Calculated properties

## Ag2ZnAsS4 [I-42m], on the lattice of Cu2ZnAsS4
rev-vdW-DF2 results
computed energy gap: 0.00 eV

## strontium palladium chloride SrPdCl6 [R-3m]
r²SCAN results
remark: doubtful
static εr: 10.6

## Ga3BP4 [P-4m2]
PET-MAD-S 1.6+D3(BJ) (machine-learned potential) results
remark: without LO-TO splitting
highest phonon wavenumber at q = 0 (without LO–TO splitting): 661 cm^-1

## tantalum hafnium vanadium nitride TaHfV2N4 [Pmm2]
DFT-LDA results
heat of formation: -1.58 eV/atom

## InTi5 intermetallic [P-6m2], at 10 gigapascals
optB88-vdW results
computed energy gap: 0.00 eV

## Pt4ScHfMg2Sr2 [C222]
GGA-PBEsol results
wavenumber of the lowest-lying optical phonon at the Brillouin zone centre (negative if imaginary): 63.19 cm^-1

## calcium zirconium selenide Ca6ZrSe8 [Fm-3m]
PET-OMAD-S (machine-learned potential) results
G_VRH: 26.15 GPa
polycrystalline Young's modulus (Hill): 65.49 GPa
stiffness matrix element C11: 95.33 GPa
stiffness matrix element C12: 18.33 GPa
stiffness matrix element C44: 20.10 GPa
VRH Poisson's ratio: 0.252

## ordered Cs0.25Rb0.5K0.25H [Cmmm]
PET-OMat-S (machine-learned potential) results
average volume per atom: 27.8 Å^3/atom

## sodium lithium magnesium selenide NaLiMgSe2 [I-4m2]
vdW-DF-cx results
average volume per atom: 23.6 Å^3/atom

## VRh2Ir intermetallic [P4/mmm]
PET-OMAD-S (machine-learned potential) results
stiffness matrix element C44: 221.9 GPa
VRH Poisson's ratio: 0.238
aggregate compressional wave velocity VP: 6.138 km s⁻¹
isotropic aggregate VS: 3.601 km s⁻¹
Debye temperature derived from elastic moduli: 500.9 K

## AgAuAl2O4 [P-6m2], 1 + 1 superlattice
LAK results
average volume per atom: 11.5 Å^3/atom

## beryllium oxide BeO [P42/mnm], +4.5% strain along [100], no Poisson relaxation
TASK results
computed energy gap: 9.22 eV
measured: unstrained BeO (wurtzite, P63mc): band gap 10.6 eV

## calcium titanium copper germanide CaTiCu2Ge [I-4m2]
GGA-PBEsol results
remark: without LO-TO splitting
highest phonon wavenumber at q = 0 (without LO–TO splitting): 252 cm^-1

## titanium zirconium molybdenum nitride Ti2ZrMoN4 [P-6m2]
PET-OMAD-S (machine-learned potential) results
bulk modulus B: 268 GPa

## moganite (SiO2), (100)-plane biaxial strain: +1.5%
HSE results
average volume per atom: 13.9 Å^3/atom
measured: unstrained SiO2 (C2/c): volume 12.67 Å³/atom (298 K, diffraction)

## Ta2V3 intermetallic [Fmmm]
rev-vdW-DF2 results
computed energy gap: 0.00 eV

## zirconium niobium gallium antimonide ZrNbGa2Sb2 [P4mm]
GGA-PBEsol results
average volume per atom: 19.9 Å^3/atom

## barium hafnium oxide Ba4Hf3O10 [I4/mmm]
r2SCAN+D3(BJ) results
average volume per atom: 15.3 Å^3/atom

## Sc2HfZn intermetallic [P4/mmm]
HSE results
average volume per atom: 21.3 Å^3/atom

## Ag2CO3 [P21/m], applied [001]–[010] shear of +2.25%
PET-OMat-S+D3(BJ) (machine-learned potential) results
E_strained − E_unstrained: 0.520 meV atom⁻¹
shear stress: 0.585 GPa

## NaIBr2 [P63/mmc]
vdW-DF3-opt1 results
computed energy gap: 0.91 eV

## calcium lanthanum titanium oxide CaLa2TiO6 [R-3]
r²SCAN results
wavenumber of the lowest-lying optical phonon at the Brillouin zone centre (negative if imaginary): 50.25 cm^-1

## NbMnRuIr intermetallic [F-43m], (111)-plane biaxial strain: +1%
LAK results
net magnetic moment μ: 1.23 μ_B/atom

## In2Si [I4/mcm]
r²SCAN results
heat of formation: 0.28 eV/atom